Within DFT (r2SCAN), cubic Fe2MnGe (Fm-3m) is found to have a D_calc of 8.18 g/cc, a formation energy with respect to competing phases of 132 meV per atom, a cohesive energy of the solid of 4.10 eV/atom and a DOS(E_F) of 0.58 per eV per atom.

Within r2SCAN+U, NiCoTi2O6 (R3) is found to have a D_calc of 5.03 g/cc and a formation energy with respect to competing phases of 15 meV per atom.

tetragonal Pd6CuAl (P4/mmm) was studied in DFT (r2SCAN), where its net spin moment equals 0.00 μB/atom.

Cs2SiH2Br4 (P42/mnm) was studied in r2SCAN+rVV10, where its enthalpy of formation equals -1.13 eV/atom.

Within r2SCAN+U+rVV10 fit to orders, Monte Carlo, orthorhombic VF4 (Cmce) is found to have an antiferromagnetic ordering temperature T_N by total-energy mapping of 27 K.

monoclinic Ni4GeSi (P2_1/m) (spin-paired calculation) was studied in DFT (r2SCAN), where its elastic shear modulus equals 60 GPa and its Young's modulus of elasticity equals 163 GPa.

Within PBEsol+DMFT at 600 K with a fixed double counting, paramagnetic, TiNi8 (I4/mmm) (double counting: fixed, kelvin: 600) is found to have a paramagnetic DMFT band gap of 0.0 eV, a mass enhancement m*/m from DFT+DMFT of 1.7, a Sommerfeld coefficient γ per formula unit from DMFT of 60.8 mJ/(mol K²), a largest persistent on-site moment along one axis in the paramagnetic DMFT solution of 0.2 μB and a maximum DMFT instantaneous local moment √⟨m_z²⟩ of 1.61 μB.

Within DFT (r2SCAN), tetragonal CoMn2O6 (P4_2/mnm) is found to have an enthalpy of formation of -1.69 eV/atom.

hexagonal Eu3Be3Si2As (P-6m2) was studied in r2SCAN+rVV10, where its V/N equals 19.3 Å³ per atom.

Within hybrid DFT (HSE06), orthorhombic Ba2Ag2BeS4 (Fddd) is found to have a calculated energy gap of 2.67 eV.

Within DFT (PBE), Cu2GeSe3 (Pm) is found to have an enthalpy of formation of -0.18 eV/atom. Experimentally, Cu2GeSe3 (Cc) has a formation enthalpy of -170 kJ/mol (at 298 K, by electromotive force measurements).

Within DFT (r2SCAN), tetragonal ZrHg3GeTe (P4/nmm) is found to have a bulk modulus of 32 GPa.

Within DFT (r2SCAN), orthorhombic HoMgCu2Al2 (C222_1) (remark: 4f moments left out) is found to have a net spin moment of 0.00 μB/atom.

sanguite (KCuCl3) was studied in r2SCAN+rVV10, where its energy cost of Cl2 loss equals 2.45 eV per molecule and its first-step weight loss due to Cl2 release equals 8.5 %.

Within r2SCAN+rVV10, tetragonal Cs2AuNb2Cl5 (I4/mmm) is found to have an enthalpy of formation of -1.29 eV/atom.

rhombohedral Ni3Sn2S2 (R-3m) was studied in DFT (PBE), where its net spin moment equals 0.00 μB/atom.

Within DFT (r2SCAN), tetragonal Mn2Ni4AlGe (P4/mmm) is found to have a maximum on-site magnetic moment of 3.67 μB, a net magnetization of 1.10 T, a magnitude of the spin polarization at the Fermi level of 38 % and a magnetic energy difference ΔE = E_other − E_FM (lowest-energy other order) of 91 meV per magnetic atom.

rhombohedral Ni3SnSbS2 (R-3m) was studied in DFT (r2SCAN), where its D_calc equals 6.97 g/cc, its formation energy with respect to competing phases equals 55 meV per atom, its cohesive energy of the solid equals 4.00 eV/atom and its DOS(E_F) equals 0.30 per eV per atom.

triclinic Lu2Hf5O13 (P1) was studied in r2SCANh, where its V/N equals 11.6 Å³ per atom.

Within hybrid DFT (HSE06), orthorhombic Cs2Se (Pnma) is found to have a calculated direct band gap of 2.92 eV.

Within DFT (r2SCAN), trigonal NaMn2InS4 (P-3m1) is found to have a stabilization energy of the most stable spin configuration found, collinear or not, relative to the trial's own configuration of 14.0 meV per magnetic atom, a non-collinear energy gain ΔE at fixed cell and atomic positions of 13.2 meV per magnetic atom, a relative spin angle θ for the closest neighbors that are not collinear of 120 degrees, an energy gain of noncollinear order over the lowest collinear state of 11.9 meV per magnetic atom, a stabilisation energy of non-coplanar magnetic order with respect to the lowest-energy planar or collinear order of 0.0 meV per magnetic atom and a ΔE = E(FM) − E(lowest order, noncollinear included) of 143 meV per magnetic atom.

monoclinic Gd2LuAlS6 (P2_1/c) (transition: Néel) was studied in r2SCAN fit to orders, where its Weiss constant from a fit to ordered spin states equals -1 K, its spin-wave bandwidth (total-energy mapping method) equals 0.000 meV and its magnon velocity from energy mapping equals 0.1 km s⁻¹.

Cs3ZnF5 (P-43m) was studied in DFT (r2SCAN), where its D_calc equals 4.11 g/cc, its formation energy with respect to competing phases equals 52 meV per atom and its cohesive energy of the solid equals 3.67 eV/atom.

Within DFT (r2SCAN), orthorhombic HfZrNi (Pnma) is found to have a V/N of 18.7 Å³ per atom.

Within DFT (r2SCAN), tetragonal Cr4FeB3 (I4/mcm) is found to have a maximum on-site magnetic moment of 1.79 μB, a net magnetization of 0.00 T, a magnitude of the spin polarization at the Fermi level of 0.0 % and a magnetic energy difference ΔE = E_other − E_FM (lowest-energy other order) of -28.5 meV per magnetic atom.

Within DFT (PBE), stannite-type CuMn2InSe4 (I-42m) is found to have a D_calc of 5.04 g/cc, a formation energy with respect to competing phases of 4 meV per atom and a cohesive energy of the solid of 3.45 eV/atom.

Within DFT (r2SCAN), PmCo5 (P6/mmm) is found to have a V/N of 14.2 Å³ per atom.

Within DFT (r2SCAN), rhombohedral PbHgO3 (R-3c) is found to have an enthalpy of formation of -0.71 eV/atom.

Within DFT (r2SCAN), Na2IrF6 (P-31m) is found to have a maximum on-site magnetic moment of 0.52 μB, a net magnetization of 0.00 T and a magnetic energy difference ΔE = E_other − E_FM (lowest-energy other order) of -2 meV per magnetic atom.

c-HfO2 was studied in DFT (PBE), where its net spin moment equals 0.00 μB/atom.

Na2CoFe2O5 (P21) was studied in DFT (r2SCAN), where its D_calc equals 3.80 g/cc, its formation energy with respect to competing phases equals 43 meV per atom and its cohesive energy of the solid equals 4.67 eV/atom.

Na2B4O6(C2O4) (P1) was studied in DFT (r2SCAN), where its net spin moment equals 0.00 μB/atom.